Calculated properties

α-PbCl2-type manganous fluoride, (001) surface plane, 13.7 Å film by r2SCAN+rVV10 (remark: not the ground state) => net magnetic moment 1.67 μB per atom
CrFe3Sb4 [#164] by TM => net magnetic moment 0.66 μB per atom
Fe2MnNi2 [#166], (0001) surface plane, 8.0 Å film by LDA => net magnetic moment 2.04 μB per atom
Fe2Si4Zr3, (010)-oriented film, about 8 Å thick (on the ordered crystal's own axes) by r²SCAN => net magnetic moment 0.44 μB per atom
BaCuSr2, (11-20)-oriented film, about 9 Å thick (on the ordered crystal's own axes), with Eu for the outermost Ba by HSE06 => net magnetic moment 1.13 μB per atom
Ce2Cu2Mg [#127] by PBEsol => net magnetic moment 0.13 μB per atom
MnAsS4 [C2/m], sheet, 1 layer by rVV10 => net magnetic moment 0.35 μB per atom
CoPtAl2 [P21] by PBEsol => net magnetic moment 0.15 μB per atom
Ti3Co2Cu [P-3m1], (11-20) surface, 8.4 Å film by PBEsol => net magnetic moment 0.00 μB per atom
BrCl5Rb2Ru [#107], (100) surface plane, 7.0 Å film by WC => net magnetic moment 0.22 μB per atom
Se10Sn4V [#12], isolated sheet, 1 layer by HSE06+D3(BJ) => net magnetic moment 0.09 μB per atom
LaMnO3 (lanthanum manganese oxide) [#167] by HSE06 => net magnetic moment 0.80 μB per atom
FeMnS3 [#11], (110) surface plane, 11.2 Å film by PBEsol (remark: doubtful) => net magnetic moment 0.56 μB per atom
Co5Pd [#164], (10-10) surface plane, 8.8 Å film by PBEsol => net magnetic moment 1.50 μB per atom
Fe3Ir [#59], (100) surface plane, 4.0 Å film by optB88-vdW => net magnetic moment 1.90 μB per atom
Co4MoNb [#164], (10-10) surface plane, 4.0 Å film by HSEsol (remark: doubtful) => net magnetic moment 1.08 μB per atom
Au8V [#139], (001) surface plane, 6.0 Å film by r²SCAN (remark: not the ground state) => net magnetic moment 0.36 μB per atom
monoclinic La2MnNiO6, (010) surface plane, 10.8 Å film by HSE06 => net magnetic moment 0.50 μB per atom
CrIr5, (10-10)-oriented film, about 12 Å thick ({11-20} on the underlying hexagonal axes), with Ni for the outermost Ir by r²SCAN (remark: doubtful: the cells may be in different spin or electronic states, so their differences needn't come from the stated change) => net magnetic moment 0.46 μB per atom
MoGaO4 [I41md] by PBEsol => net magnetic moment 0.15 μB per atom
FeHgO [#12] by PBEsol => net magnetic moment 0.97 μB per atom
AlCr2Fe [#216], (110) surface plane, 6.0 Å film by WC (remark: doubtful) => net magnetic moment 0.54 μB per atom
EuVO4 (europium(III) vanadate), (001)-oriented film, about 11 Å thick, with S for the outermost O by HSE06 (remark: doubtful: the k-mesh, or the interpolation on it, may be too coarse) => net magnetic moment 1.14 μB per atom
Co2Pt, (110)-oriented film, about 7 Å thick ({100} on the underlying cubic axes), with Ni for the outermost Co by BEEF-vdW => net magnetic moment 0.97 μB per atom
ErGeTi [#129] by optPBE-vdW => net magnetic moment 0.95 μB per atom [measured: saturation moment per atom 2.767 μB (polycrystal, in a saturating field, 2 K, magnetisation isotherm up to 7 T)]
MnRhCoSi [F-43m] by HSE06 => net magnetic moment 1.27 μB per atom
PtNi6 [R-3] by PBEsol => net magnetic moment 0.60 μB per atom
ordered Hf0.5Zr0.5CoNiIn [#115] by PBEsol => net magnetic moment 0.18 μB per atom
BiCl6CuTl [#5], (100) surface plane, 3.5 Å film by PBEsol => net magnetic moment 0.11 μB per atom
BiCa2MnO6 [#12] by r²SCAN => net magnetic moment 0.32 μB per atom
CoF6K2 [#225] by TASK => net magnetic moment 0.56 μB per atom
CuNi5 [#123] by rMS-RPBEl => net magnetic moment 0.54 μB per atom